First-principles data

Task: estimate the rev-vdW-DF2 result for rhombohedral MgTe [R-3m, no. 166] (-2% [11-20] uniaxial strain).
Answer: volume 32.8 Å³ per atom
Experimentally, unstrained MgTe (P63mc) has a volume of 32.42 Å³/atom (diffraction).

Q: What does hybrid DFT (HSE06) give for orthorhombic ordered In0.75Al0.25As0.75Sb0.25 [Pmm2, no. 25]?
A: The volume is 28.4 Å³ per atom.

Task: estimate the DFT (r2SCAN) result for orthorhombic Na2ZnSiS2Se2 [Fmm2, no. 42] ((010) plane strained biaxially by +1.2%).
Answer: volume 24.7 Å³ per atom

Task: estimate the PET-MAD-S 1.6 (machine-learned potential) result for W.
Answer: volume 15.9 Å³ per atom
Experimentally, W (Im-3m) has a volume of 15.85 Å³/atom (298 K, diffraction).

Q: What does hybrid DFT (HSE06) give for tetragonal W2IrRh [P4/mmm, no. 123]?
A: The volume is 14.6 Å³ per atom.

Task: estimate the rVV10 result for SrIn2I4 [C2/m] (-2.4% biaxial strain in the (010) plane).
Answer: volume 41.2 Å³ per atom

Task: estimate the PET-OMat-S (machine-learned potential) result for cubic ordered Ga0.75Al0.25N [P-43m, no. 215].
Answer: volume 11.5 Å³ per atom

Q: What does DFT (r2SCAN) give for Li2RaSiS4 [I-42m]?
A: The volume is 23.0 Å³ per atom.

Task: estimate the SevenNet-0 (machine-learned potential) result for orthorhombic Sr3AsSb [Pmmn, no. 59].
Answer: volume 36.2 Å³ per atom

Q: What does PET-OMAD-S (machine-learned potential) give for orthorhombic Ta3MoSiP3 [Amm2, no. 38]?
A: The volume is 15.3 Å³ per atom.

Q: What does DFT (r2SCAN) give for orthorhombic AlBP2 [Pmc21, no. 26]?
A: The volume is 15.8 Å³ per atom.

Task: estimate the vdW-DF-cx result for NiAuIn4 [P4/mmm].
Answer: volume 21.5 Å³ per atom